Within PET-OMAD-S (machine-learned potential), ReB2 (R-3m) (-1.6% biaxial strain in the (10-10) plane) (remark: without LO-TO splitting) is found to have a maximum zone-center phonon frequency (no LO-TO splitting) of 955 cm⁻¹.

IrPt2Al2 (P-3m1) (at 5 GPa) was studied in DFT-PBEsol (remark: without LO-TO splitting), where its maximum zone-center phonon frequency (no LO-TO splitting) equals 378 cm⁻¹.

Hg6Se2Te3S (C2) was studied in DFT-PBEsol (remark: without LO-TO splitting), where its maximum zone-center phonon frequency (no LO-TO splitting) equals 270 cm⁻¹.

Hg3SSe2 (P3m1) (constrained to the Cd3SSe2 lattice) was studied in DFT-PBEsol (remark: without LO-TO splitting), where its maximum zone-center phonon frequency (no LO-TO splitting) equals 274 cm⁻¹.

AgBO2 (I-42d) was studied in PET-MAD-S 1.6 (machine-learned potential) (remark: without LO-TO splitting), where its maximum zone-center phonon frequency (no LO-TO splitting) equals 981 cm⁻¹.

Sc6CoNi3Zn2 (I4mm) (+0.8% biaxial strain in the (001) plane) was studied in DFT (r2SCAN) (remark: without LO-TO splitting), where its maximum zone-center phonon frequency (no LO-TO splitting) equals 275 cm⁻¹.

HgCdC4N4S4 (I-4) (+1.5% uniaxial strain along [100]) was studied in DFT-PBEsol (remark: without LO-TO splitting), where its maximum zone-center phonon frequency (no LO-TO splitting) equals 2161 cm⁻¹. When unstrained HgCdC4N4S4 (I-4) is measured, the highest zone-centre phonon is 2120 cm⁻¹ (FTIR absorption).

Within optB88-vdW, ZrTe (P4/nmm) (-1.2% biaxial strain in the (001) plane) (remark: without LO-TO splitting) is found to have a maximum zone-center phonon frequency (no LO-TO splitting) of 199 cm⁻¹.

Zn2TiSnO6 (R3) (constrained to the Zn2TiGeO6 lattice) was studied in SevenNet-l3i5+D3(BJ) (machine-learned potential) (remark: without LO-TO splitting), where its maximum zone-center phonon frequency (no LO-TO splitting) equals 797 cm⁻¹.

CsMgSbBr6 (P312) (1.5 GPa) was studied in BEEF-vdW (remark: without LO-TO splitting), where its maximum zone-center phonon frequency (no LO-TO splitting) equals 246 cm⁻¹.

Within hybrid DFT (HSE06), Al2Pd3Zn (P4/mmm) (constrained to the Mg2Pd3Zn lattice) (remark: without LO-TO splitting) is found to have a maximum zone-center phonon frequency (no LO-TO splitting) of 263 cm⁻¹.

Pb6HfO8 (Fm-3m) was studied in hybrid DFT (HSE06) (remark: without LO-TO splitting), where its maximum zone-center phonon frequency (no LO-TO splitting) equals 568 cm⁻¹.

Rh3Cu6InSn2 (C2/m) (+1.5% shear deformation between [010] and [100]) was studied in DFT (r2SCAN) (remark: without LO-TO splitting), where its maximum zone-center phonon frequency (no LO-TO splitting) equals 234 cm⁻¹.

NbW3RuC5 (P3m1) was studied in PET-OMat-S (machine-learned potential) (remark: without LO-TO splitting), where its maximum zone-center phonon frequency (no LO-TO splitting) equals 735 cm⁻¹.

Zr8MgAl (P4/m) was studied in PET-OMat-S (machine-learned potential) (remark: without LO-TO splitting), where its maximum zone-center phonon frequency (no LO-TO splitting) equals 264 cm⁻¹.

Within DFT (r2SCAN), BeAl2SiAs4 (I-42m) (remark: without LO-TO splitting) is found to have a maximum zone-center phonon frequency (no LO-TO splitting) of 502 cm⁻¹.